tetragonal Li2MgZrO4 (space group #119), under uniaxial strain of -0.8% in the [001] direction by DFT (PBEsol) -> volume 9.8 Å³ per atom
CdCl2-type NiCl2, (0001) in-plane biaxial strain of -1.5% by PBE+D3(BJ) (remark: without LO-TO splitting) -> highest zone-center phonon frequency 265 cm⁻¹
NbSSe (space group P-3m1) by DFT-LDA (remark: doubtful: it includes the strain energy of another functional's geometry) -> formation energy -1.07 eV per atom
rhombohedral CdCl2 (space group #166), under uniaxial strain of -1.5% in the [1-100] direction by PBE+D3(BJ) -> energy relative to the unstrained cell 0.875 meV/atom, uniaxial stress, positive in tension -0.649 GPa
trigonal NbWS3Se (space group #156), (0001) in-plane biaxial strain of +3% by rev-vdW-DF2 -> density of states within about 0.2 eV of the Fermi level 0.493 states/eV per atom, energy relative to the unstrained cell 24.65 meV/atom, mean in-plane stress, positive in tension 6.678 GPa
CdNi2O4 (space group Fd-3m) by DFT (PBEsol) -> volume 10.8 Å³ per atom
cubic PbF2 by DFT (PBEsol) -> static dielectric constant 29.5 [experimental value: static permittivity = 29.3 (cubic)]
B2 CoTi (space group #221) by RPBE (remark: doubtful: it includes the strain energy of another functional's geometry) -> formation energy -0.36 eV per atom [experimental value: formation enthalpy = -82.6 kJ/mol (298 K, direct synthesis calorimetry)]